First-principles data

| formula | symmetry | case | functional | calculated energy band gap [eV] | lab value |
|---|---|---|---|---|---|
| Co$_4$Tl$_2$O$_7$ | Imm2 | - | r2SCAN+U | 0.83 | - |
| BPS$_4$ (boron thiophosphate) | I222 | start: r²SCAN | GW (G0W0 from r2SCAN) | 3.91 | BPS4 (alloy, Ibam): band gap 3.3 eV (UV-vis-NIR spectroscopy) |